Computed values

demicheleite-(I) (BiSI) (Pnma) by PBE0 (remark: it relaxed far from the starting structure) → a 8.797 Å, b 4.175 Å, c-axis lattice parameter 10.960 Å; vs lab value: a = 8.516, b = 4.176, c = 10.264 Å (powder, 300 K, synchrotron XRD, on the paper's own axes)
Nd3Te4 (I-43d) by vdW-DF-cx → a 9.418 Å; vs lab value: a = 9.43 Å (diffraction)
CrB-type nickel monoboride by vdW-DF-cx → a 2.912 Å, b 7.334 Å, c-axis lattice parameter 2.978 Å; vs lab value: a = 2.93 Å (oC8, on the paper's own axes)
B2 ZrCo (Pm-3m) by r2SCAN+rVV10 → a 3.198 Å; vs lab value: a = 3.181 Å (CsCl type)
C15 LuFe2 (Fd-3m) by r²SCAN → a 7.223 Å; vs lab value: a = 7.215 Å (MgCu2 type)
Na2ZnGe2S6 (Cc) by PBE+D3 → a 7.173 Å, b 12.308 Å, c-axis lattice parameter 11.383 Å, interaxial angle β 99.69 degrees
gallium(III) chloride (C2/m) by vdW-DF3-opt2 → a 11.860 Å, b 6.781 Å, c-axis lattice parameter 6.908 Å, interaxial angle β 125.39 degrees
L21 Co2TiAl by optB86b-vdW → a 5.792 Å; vs lab value: a = 5.85 Å (L2_1)
CaV2O6 (C2/m) by GGA-PBEsol → a 10.474 Å, b 3.618 Å, c-axis lattice parameter 7.167 Å, interaxial angle β 101.81 degrees; vs lab value: a = 10.049, b = 3.671, c = 7.033 Å (powder XRD, on the paper's own axes)
manganese distannide (I4/mcm) by BLYP → a 6.880 Å, c-axis lattice parameter 5.676 Å; vs lab value: a = 6.66, c = 5.44 Å (CuAl2 type, X-ray diffraction)
diindium tritelluride (Imm2) by r2SCAN+D3 → a 4.382 Å, b 13.199 Å, c-axis lattice parameter 6.260 Å
zinc-blende GaP (F-43m) by RPBE → a 5.555 Å; vs lab value: a = 5.449 Å (zincblende)
double perovskite Cs2TlAgBr6 by r2SCAN+D3 → a 11.081 Å; vs lab value: a = 11.08 Å
C-type yttria by HSE06 → a 10.588 Å; vs lab value: a = 10.62 Å (D5_3 (bixbyite type), diffraction)
Ba3P3O10Cl (Pca2_1) by r2SCAN+rVV10 → a 14.157 Å, b 5.565 Å, c-axis lattice parameter 14.117 Å; vs lab value: a = 14.277, b = 5.597, c = 14.159 Å (293 K, diffraction, on the paper's own axes)
vacancy-ordered double perovskite cesium hexabromotellurate by r2SCAN+rVV10 → a 10.866 Å; vs lab value: a = 10.919 Å (cubic)